First-principles data

compound, symmetry, case, lab value, theory, remark, result
SnGeSi, No. 164, +3% biaxial strain in the (0001) plane, -, HLE17, -, density of states within about 0.2 eV of the Fermi level 0.047 states/eV per atom
Cs2LiInCl6, No. 164, -, -, HSE06, -, computed smallest direct gap 5.080 eV
Pt3Rh, No. 221, at 4 GPa, -, vdW-DF-C09, -, lowest optical phonon at the zone centre (negative if imaginary) 140.1 cm⁻¹
Mo4W5, P-3m1, +4.5% shear strain between [1-100] and [0001], -, r2SCAN, -, lowest optical phonon at the zone centre (negative if imaginary) 117.0 cm⁻¹
Hf2PdN, No. 194, -, -, vdW-DF-cx, -, density of states within about 0.2 eV of the Fermi level 0.688 states/eV per atom
TiV3Ru4, P4/mmm, -, -, HSE06, "doubtful: the cells may be in different spin or electronic states, so their differences needn't come from the stated change", formation energy -0.5 eV per atom
RhPSe, No. 198, at 10 GPa, -, HSE06, -, computed smallest direct gap 2.266 eV
BaCuSn, No. 187, -, -, PBEsol, -, lowest optical phonon at the zone centre (negative if imaginary) 75.63 cm⁻¹; resistivity from phonons at 300 K (in the basal plane) 28.45 μΩ cm; resistivity from phonons at 300 K (along c) 252.3 μΩ cm; electron-phonon coupling constant λ 0.563; electrons' mean free path at 300 K 4.895 nm
ditantalum silicide (Ta2Si), No. 164, -, -, LDA, -, density of states within about 0.2 eV of the Fermi level 0.430 states/eV per atom; mean Fermi velocity 5.044 10⁵ m/s
In2Ga5AlP8, No. 156, -, -, r2SCAN, without LO-TO splitting, highest zone-center phonon frequency 454 cm⁻¹
NiAgIn4, No. 123, -, -, BLYP, -, computed band gap 0.0 eV
LaCu2BiO2Se2, No. 99, "+1.5% biaxial strain in the (100) plane, other dimensions held", -, r²SCAN+D3(BJ), -, "energy relative to the unstrained cell 4.649 meV/atom; mean in-plane stress, positive in tension 2.755 GPa"
1T-Sc2CCl2, -, -, -, HSE06+D3(BJ), -, volume 17 Å³ per atom
α-silver gallium oxide, No. 166, +3% uniaxial strain along [1-100], "unstrained AgGaO2 (β, cristobalite structure, Pna21): band gap 2.18 eV", BLYP, -, computed smallest direct gap 1.917 eV
SnGeO4, No. 31, -, -, PET-OMat-S (machine-learned potential), -, mean lattice thermal conductivity at 300 K 16.64 W/(m K); mean lattice thermal conductivity at 300 K with a single isotope of each element 17.12 W/(m K)
TiCrN, No. 129, -, -, r²SCAN+rVV10, -, volume 10 Å³ per atom
IrPt5, P4/mmm, -, -, vdW-DF3-opt2, -, volume 15 Å³ per atom
BaPt2Cu3, No. 191, -, -, HSE06, -, density of states within about 0.2 eV of the Fermi level 0.237 states/eV per atom
Ba2AuIn3, Cm, -, -, PBEsol, -, lowest optical phonon at the zone centre (negative if imaginary) 42.99 cm⁻¹
SrPdCuGe2, No. 119, -, -, HSE06, -, lowest optical phonon at the zone centre (negative if imaginary) 46.74 cm⁻¹
Sc4InGaN2, No. 187, -, -, PBEsol, -, bulk modulus 112 GPa
K2FeGeTe4, I-42m, -1% uniaxial strain along [001], -, HSE06, doubtful: the cell isn't fully relaxed, "largest spin moment on one atom 3.578 μB; energy relative to the unstrained cell 0.051 meV/atom; uniaxial stress, positive in tension -0.461 GPa"
MnCo5Pd2, No. 139, -, -, PBEsol, -, volume 12 Å³ per atom
Re2STe3, No. 164, -, -, LDA, -, computed band gap 0.0 eV
RuCuGaAl, No. 216, on the lattice of RuPdGaAl, -, OFR2, -, density of states within about 0.2 eV of the Fermi level 0.451 states/eV per atom; mean Fermi velocity 6.334 10⁵ m/s
Ta3Nb5Pt2, Amm2, +2.4% shear strain between [010] and [100], -, HSE06, -, density of states within about 0.2 eV of the Fermi level 0.840 states/eV per atom; energy relative to the unstrained cell 1.716 meV/atom; shear stress 1.165 GPa
HfZrW2Ge2, No. 107, on the lattice of HfZrV2Ge2, -, r2SCAN, -, density of states within about 0.2 eV of the Fermi level 0.384 states/eV per atom
gudmundite (FeSbS), -, -, volume 16.59 Å³/atom (diffraction), PET-OMat-S (machine-learned potential), -, volume 17 Å³ per atom
Sc4Zr2In2ON, No. 139, -, -, r²SCAN+rVV10, -, density of states within about 0.4 eV of the Fermi level 0.640 states/eV per atom; energy of mixing from Sc2ZrInO and Sc2ZrInN in the P4/mmm structure -2.482 meV/atom
LiGaGeSeS3, No. 1, -, -, r2SCAN, -, mean electron effective mass 0.96 electron masses
Mo8CuAg, No. 2, -, -, EAM (force field), -, volume 16 Å³ per atom
Y4SnGe3, Cm, -, -, r2SCAN, -, mean distance from Sn to its 9 nearest neighbours 3.036 Å; mean distance from Ge to its 9 nearest neighbours 3.016 Å